When V2In (space group I4/mmm) (+1.5% uniaxial strain along [001]) is calculated with DFT-r2SCAN, the resistivity at 300 K is 17 μΩ cm.

We ran DFT-r2SCAN on ZrWMo2 (space group Fm-3m) and found that its resistivity at 300 K is 8 μΩ cm.

We ran DFT-r2SCAN on Ru2CuNi (space group P4mm) and found that its resistivity at 300 K is 17 μΩ cm.

We ran DFT-PBEsol on Sc3N (space group #193) and found that its resistivity at 300 K is 45 μΩ cm.

When IrPd2Al4 (space group #65) is calculated with DFT-PBEsol, the resistivity at 300 K is 11 μΩ cm.

We ran DFT-PBEsol on NbMoW (space group Imma) (remark: doubtful) and found that its resistivity at 300 K is 109 μΩ cm.

We ran DFT-PBEsol on NiB (space group I41/amd) and found that its resistivity at 300 K is 31 μΩ cm. Measurements on NiB (Cmcm) find a resistivity of 50 μΩ cm (298 K).

We ran DFT-r2SCAN on LaIr2B2N (space group I4/mmm) and found that its resistivity at 300 K is 18 μΩ cm.

We ran DFT-PBEsol on TaPdCu4 (space group #216) and found that its resistivity at 300 K is 41 μΩ cm.

When HfCuAl2 (space group #123) is calculated with DFT-PBEsol, the resistivity at 300 K is 12 μΩ cm.

When Mg4LaSi3 (space group #123) (in the unit cell of Mg4LaGa3) is calculated with DFT-PBEsol, the resistivity at 300 K is 35 μΩ cm.

When Ca2ScAg3 (space group #123) is calculated with DFT-r2SCAN, the resistivity at 300 K is 16 μΩ cm.

When HfZrMoIr (space group #216) is calculated with DFT-PBEsol, the resistivity at 300 K is 19 μΩ cm.

We ran DFT-PBEsol on ZrNiGeSi (space group #31) and found that its resistivity at 300 K is 56 μΩ cm.

When CsCl-type RuAl (-1.5% [111] uniaxial strain) is calculated with DFT-r2SCAN, the resistivity at 300 K is 7 μΩ cm. In the lab, unstrained RuAl (Pm-3m) shows a resistivity of 14.3 μΩ cm (polycrystal, 300 K, van der Pauw).

We ran DFT-r2SCAN on AgAl3 (space group #13) and found that its resistivity at 300 K is 7 μΩ cm.

We ran DFT-r2SCAN on Ti2InN MAX phase and found that its resistivity at 300 K is 34 μΩ cm.

We ran DFT-r2SCAN on CaHfCu4Al2 (space group P-6m2) and found that its resistivity at 300 K is 23 μΩ cm.

When WCu5 (space group #189) is calculated with DFT-r2SCAN, the resistivity at 300 K is 26 μΩ cm.

We ran DFT-PBEsol on CaAuZn2Ge (space group #107) and found that its resistivity at 300 K is 13 μΩ cm.

When Zr3CN2 (space group Cm) (on the lattice of Nb3CN2) is calculated with DFT-PBEsol, the resistivity at 300 K is 40 μΩ cm.

When Mg2Sc2Rh3 (space group #166) is calculated with DFT-PBEsol, the resistivity at 300 K is 12 μΩ cm.

We ran DFT-PBEsol on TiPtAl2 (space group #123) and found that its resistivity at 300 K is 24 μΩ cm.

When Ga2Al2N3P (space group #156) is calculated with DFT-r2SCAN (remark: doubtful), the resistivity at 300 K is 35 μΩ cm.

When WNi2Cu (space group #123) is calculated with DFT-PBEsol, the resistivity at 300 K is 9 μΩ cm.

When Zr3AlCN (space group #164) is calculated with DFT-r2SCAN, the resistivity at 300 K is 64 μΩ cm.

We ran DFT-r2SCAN on Pt5InP (space group #123) (in the unit cell of Pt5AlP) and found that its resistivity at 300 K is 13 μΩ cm.

When Ti6ZnGa (space group Pm-3) is calculated with DFT-PBEsol, the resistivity at 300 K is 33 μΩ cm.

We ran DFT-r2SCAN on ScRhCu2 (space group #123) and found that its resistivity at 300 K is 11 μΩ cm.

We ran DFT-PBEsol on AgScZr2 (space group #25) and found that its resistivity at 300 K is 57 μΩ cm.

We ran DFT-r2SCAN on TiV2RuN2 (space group #44) and found that its resistivity at 300 K is 84 μΩ cm.

When WTa (space group #227) (in the unit cell of WMo) is calculated with DFT-PBEsol, the resistivity at 300 K is 5 μΩ cm.